First-principles data

| compound | space group | system | theory | remark | result | measured |
|---|---|---|---|---|---|---|
| rhombohedral LiCd5O3F5 | R3m, rhombohedral | Ga dopant on a Cd site (next to 1 F and 3 O), 1 in 10 | DFT-PBEsol | - | substitution energy -1.63 eV | - |
| tetragonal ordered SrZr0.5Ti0.5O3 | I4/m, tetragonal | Nb dopant on a Zr site, 1 in 4 | optB88-vdW | doubtful: it includes the strain energy of another functional's geometry | substitution energy 2.18 eV | - |
| trigonal TaW2 (10-10) | P-3m1, trigonal | 11.8 Å film | DFT-PBE | - | surface energy 3.33 J/m² | - |
| monoclinic PdAuSn6Bi2 | P2, monoclinic | - | DFT (r2SCAN) | - | calculated band gap 0.00 eV | - |
| trigonal Ga2AlN3 | P3m1, trigonal | C dopant on a N site (next to 3 Al and 1 Ga), 1 in 12 | DFT-PBE | doubtful: the moment doesn't fit the electron count, so bands are partly filled on this k-mesh | calculated widest gap near the Fermi level 1.811 eV; calculated gap between filled and empty levels 0.000 eV | Ga2AlN3 (alloy, P63mc): band gap 4.09 eV (film, photoluminescence peak) |
| tetragonal AgCuIn4 (100) | I422, tetragonal | 6.8 Å film | DFT (r2SCAN) | - | density of states within about 0.2 eV of the Fermi level 0.423 states/eV per atom | - |
| hexagonal SnGe2Si3C6 | P-62m, hexagonal | - | rVV10 | - | density 3.553 g/cm³; mean distance to the nearest neighbour 1.860 Å; lattice constant a 5.626 Å; lattice constant c 7.166 Å; mean distance from Ge to its 3 nearest neighbours 1.813 Å; mean distance from Sn to its 3 nearest neighbours 2.006 Å | - |
| cubic Cs2MnF6 | Fm-3m, cubic | - | hybrid DFT (HSE06) | - | net magnetic moment 0.33 μB per atom | - |
| Sr2AlGaGe2 | Pmm2 | - | TPSS | - | density of states within about 0.4 eV of the Fermi level 0.406 states/eV per atom | - |
| rhombohedral Ti4CrFe2Ni | R3m, rhombohedral | - | r2SCAN+rVV10 | doubtful: it includes the strain energy of another functional's geometry | formation energy -0.16 eV per atom | - |
| α-CsPbI3 | - | - | HSE06+D3(BJ) | - | calculated band gap 1.86 eV | - |
| Cd2AsCl | P3m1 | (11-20) surface, 6.7 Å film | hybrid DFT (HSE06) | - | calculated band gap 1.72 eV | - |
| hexagonal RuPt (11-20) | P-6m2, hexagonal | 9.6 Å film | r2SCAN+rVV10 | doubtful: it includes the strain energy of another functional's geometry | surface energy 2.84 J/m² | - |
| trigonal ordered Cd0.5Zn0.5S | P3m1, trigonal | - | DFT-PBEsol | - | volume 21.8 Å³ per atom | - |
| HfMoC | P3m1 | (11-20) surface, 4.7 Å film | DFT-PBEsol | - | density of states within about 0.2 eV of the Fermi level 0.612 states/eV per atom | - |
| CrB-type YbSi | - | - | DFT (r2SCAN) | doubtful: the average over energy may be far from the value at the Fermi level itself, and can even change the other way | density of states within about 0.4 eV of the Fermi level 5.931 states/eV per atom | - |
| hexagonal W2MoC3 | P-6m2, hexagonal | neutral C-site vacancy (next to 3 Mo and 3 W), 24-atom cell, from the pure elements | LAK | doubtful: it includes the strain energy of another functional's geometry | formation energy 2.57 eV | - |
| tetragonal MnS | I-4m2, tetragonal | neutral native S interstitial, 32-atom cell | revPBE | - | net spin moment of the cell 0.000 μB; largest spin moment on one atom 4.437 μB | - |
| monoclinic SnGe5C6 | Cm, monoclinic | - | DFT (r2SCAN) | - | mean electron effective mass 0.32 electron masses | - |
| monoclinic BiSbAsPO8 | Pm, monoclinic | - | r2SCAN+D4 | - | formation energy -1.75 eV per atom | - |
| trigonal GaAlNAs | P3m1, trigonal | neutral As-site vacancy, 36-atom cell | DFT-PBEsol | - | density of states within about 0.4 eV of the Fermi level 0.140 states/eV per atom | - |
| rhombohedral Sc3GaO6 | R3, rhombohedral | - | SevenNet-0 (machine-learned potential) | - | formation energy -3.12 eV per atom | - |
| Y2Sc3N5 | Immm | Si substituting for N (next to 4 Sc and 2 Y), 1 in 15 | DFT-PBEsol | doubtful: the moment doesn't fit the electron count, so bands are partly filled on this k-mesh | net spin moment of the cell 0.671 μB; largest spin moment on one atom 0.145 μB | - |
| orthorhombic FeCoNi (010) | Imm2, orthorhombic | 5.3 Å film | DFT-PBEsol | - | net magnetic moment 1.77 μB per atom | - |